Crystal  Space group  System  experiment  Functional  Result
SrMg2N2  P-3m1  antimony substitutional on magnesium (Sb_Mg), 25% Sb doping  -  PBE  lattice constant a 3.573 Å; lattice constant c 7.546 Å; mean distance from the doped site to its 4 nearest neighbours 2.637 Å; change in volume per atom 13.70 %
MgAl2N2  R-3m  -  -  PBE  lattice constant a 3.028 Å; lattice constant c 21.66 Å; density 3.078 g/cm³; mean distance to the nearest neighbour 2.018 Å; shortest distance between two atoms 1.962 Å
SiC  I4/mmm  nitrogen substitutional on carbon (N_C), doped at 1 in 16, biaxially strained by +2% in the (001) plane  -  PBEsol  lattice constant a 2.912 Å; lattice constant c 3.990 Å; mean distance from the doped site to its 6 nearest neighbours 2.070 Å; change in volume per atom 0.059 %
B6P5N  Cm  sulfur substitutional on phosphorus (S_P) (site 3 of 3), 20% S doping  -  r2SCAN  lattice constant a 5.315 Å; lattice constant b 9.255 Å; lattice constant c 5.376 Å; mean distance from the doped site to its 4 nearest neighbours 2.017 Å; change in volume per atom 0.308 %
W2MoGe2Si4  Imm2  -  -  r2SCAN  lattice constant a 3.247 Å; lattice constant b 9.741 Å; lattice constant c 7.933 Å
NbSiC2  P3m1  -  -  r2SCAN  lattice constant a 3.211 Å; lattice constant c 10.97 Å
BaIn2Al2  Imm2  -  -  PBEsol  lattice constant a 4.736 Å; lattice constant b 4.745 Å; lattice constant c 11.57 Å
tetragonal PbTiO3  -  -  a = 3.896, c = 4.136 Å (tetragonal perovskite type)  PBEsol  lattice constant a 3.865 Å
C54 TiSi2  -  -  a = 4.8, b = 8.27, c = 8.55 Å (quoted from Rosenkranz and Frommeyer, on the paper's own axes), density = 4.15 g/cm³ (orthorhombic, theoretical density)  PBE  lattice constant a 4.803 Å; lattice constant b 8.255 Å; lattice constant c 8.573 Å; density 4.066 g/cm³; mean distance to the nearest neighbour 2.543 Å; shortest distance between two atoms 2.535 Å
CdSc2S4  I-4  lead substitutional on scandium (Pb_Sc) (site 2 of 2), 1 out of 10  -  PBE  lattice constant a 5.826 Å; lattice constant c 11.52 Å; mean distance from the doped site to its 4 nearest neighbours 2.702 Å; change in volume per atom 1.464 %
ordered Ge0.375Si0.625  Cm  aluminum substitutional on germanium (Al_Ge) (site 3 of 3), 8.33% Al doping  -  PBE  lattice constant a 13.08 Å; lattice constant b 3.952 Å; lattice constant c 6.828 Å; mean distance from the doped site to its 4 nearest neighbours 2.457 Å; change in volume per atom 0.340 %
KHgSb  P63/mmc  -  a = 4.78, c = 10.22 Å (powder diffraction)  PBEsol  lattice constant a 4.807 Å; lattice constant c 10.17 Å
ordered Si0.5Ge0.5  P1  -  -  PBEsol  lattice constant a 3.932 Å; lattice constant b 6.802 Å; lattice constant c 6.802 Å
ordered Sn0.5Si2Ge1.5C  Cm  -  -  PBEsol  lattice constant a 12.20 Å; lattice constant b 3.643 Å; lattice constant c 8.987 Å; density 4.516 g/cm³; mean distance to the nearest neighbour 2.079 Å; β of the conventional cell 119.5 °
ordered W0.5Mo0.5Se0.75Te1.25  Pm  bismuth substitutional on tellurium (Bi_Te) (site 3 of 5), 1 out of 10  -  r2SCAN+D3(BJ)  lattice constant a 6.153 Å; lattice constant b 3.407 Å; lattice constant c 13.70 Å; mean distance from the doped site to its 3 nearest neighbours 2.843 Å; change in volume per atom -0.442 %
NiCuSb2  P-3m1  -  a = 4.051, c = 5.138 Å (diffraction)  r2SCAN  lattice constant a 4.063 Å; lattice constant c 5.109 Å; density 8.315 g/cm³; mean distance to the nearest neighbour 2.584 Å; shortest distance between two atoms 2.554 Å
TaMoS3Se  P3m1  -  -  PBE+D3(BJ)  lattice constant a 3.257 Å; lattice constant c 12.15 Å
willemite-II Si3N4  I-43d  -  -  r2SCAN  lattice constant a 6.441 Å
Si3C2Ge  P21  As substituting for Ge, 1 in 4  -  r2SCAN  lattice constant a 3.279 Å; lattice constant b 5.523 Å; lattice constant c 8.908 Å; mean distance from the doped site to its 4 nearest neighbours 2.337 Å; change in volume per atom -0.411 %
ordered InSe0.75S0.25  P3m1  -  -  PBE+D3(BJ)  lattice constant a 4.001 Å; lattice constant c 16.46 Å
CuPt-ordered GaAlAs2  R3m  P substituting for As (next to 3 Al and 1 Ga), 1 in 14  -  LDA  lattice constant a 3.970 Å; lattice constant c 19.45 Å; mean distance from the doped site to its 4 nearest neighbours 2.366 Å; change in volume per atom -0.809 %
WSiC2  P3m1  boron substitutional on silicon (B_Si) (site 1 of 3), 11.1% B doping  -  PBEsol  lattice constant a 3.075 Å; lattice constant c 16.51 Å; mean distance from the doped site to its 4 nearest neighbours 1.726 Å; change in volume per atom -1.956 %
PdPt3Si4  Amm2  cobalt substitutional on platinum (Co_Pt) (site 2 of 2), 16.7% Co doping  -  PBEsol  lattice constant a 3.352 Å; lattice constant b 6.699 Å; lattice constant c 9.849 Å; mean distance from the doped site to its 6 nearest neighbours 2.392 Å; change in volume per atom -3.002 %
RhPt  R-3m  -  -  PBEsol  lattice constant a 2.729 Å; lattice constant c 13.28 Å; density 17.33 g/cm³; mean distance to the nearest neighbour 2.717 Å; shortest distance between two atoms 2.717 Å
wurtzite CdTe  -  with -3% equibiaxial strain applied parallel to (0001)  unstrained CdTe (wurtzite, P63mc): a = 4.58, c = 7.5 Å  PBE  lattice constant a 4.535 Å; lattice constant c 7.838 Å
WMoCSi  P3m1  -  -  PBEsol  lattice constant a 2.964 Å; lattice constant c 6.505 Å
wurtzite MgTe  -  antimony substitutional on tellurium (Sb_Te), 1 out of 18  -  PBEsol  lattice constant a 4.548 Å; lattice constant c 7.475 Å; mean distance from the doped site to its 4 nearest neighbours 2.806 Å; change in volume per atom 0.199 %
CaCeZr2O7  Imma  -  -  PBE  lattice constant a 7.438 Å; lattice constant b 7.593 Å; lattice constant c 10.62 Å
hexagonal-diamond Ge  -  substitutional aluminum (Al_Ge), 1 out of 36  -  PBEsol  lattice constant a 4.000 Å; lattice constant c 6.632 Å; mean distance from the doped site to its 4 nearest neighbours 2.460 Å; change in volume per atom -0.046 %
ordered Cd0.5Mg0.25Zn0.25S0.75Te0.25  Pm  -  -  r2SCAN  lattice constant a 6.769 Å; lattice constant b 4.188 Å; lattice constant c 7.183 Å
Si4C3Ge  I-42m  nitrogen substitutional on carbon (N_C) (site 1 of 2), 1 out of 12  -  PBE  lattice constant a 4.720 Å; lattice constant c 9.175 Å; mean distance from the doped site to its 4 nearest neighbours 1.994 Å; change in volume per atom -0.568 %
Mg2In3AlO8  R-3m  -  -  PBEsol  lattice constant a 6.221 Å; lattice constant c 15.04 Å